ordered In$_{0.5}$Ga$_{0.5}$S (space group P-1, no. 2) by r²SCAN+rVV10 (remark: without LO-TO splitting) -> top zone-centre optical mode 338 cm-1
BaNdO(BO3) (space group Amm2) by r²SCAN (remark: without LO-TO splitting) -> top zone-centre optical mode 1365 cm-1
RhReAs$_{2}$Te$_{2}$ (space group Pc, no. 7) by r²SCAN+rVV10 (remark: without LO-TO splitting) -> top zone-centre optical mode 302 cm-1
LiLa$_{2}$SbO$_{6}$ (space group R-3, no. 148) by r²SCAN (remark: without LO-TO splitting) -> top zone-centre optical mode 684 cm-1
Bi2O3 (space group P-421c) by r²SCAN+rVV10 (remark: without LO-TO splitting) -> top zone-centre optical mode 638 cm-1
2H-PbI$_{2}$ by r²SCAN+rVV10 (remark: without LO-TO splitting) -> top zone-centre optical mode 114 cm-1; vs measured: PbI2 (P-3m1): highest zone-centre phonon 93.97 cm⁻¹ (film, Raman spectroscopy)
ScVO$_{4}$ (space group P2/c, no. 13) by r²SCAN+rVV10 (remark: without LO-TO splitting) -> top zone-centre optical mode 869 cm-1; vs measured: ScVO4 (I41/a): highest zone-centre phonon 826.1 cm⁻¹ (powder, Raman)
LiCoO2 (space group P-3m1) by r²SCAN+U (remark: without LO-TO splitting) -> top zone-centre optical mode 636 cm-1; vs measured: LiCoO2 (rhombohedral layered, R-3m): highest zone-centre phonon 595 cm⁻¹ (Raman spectroscopy)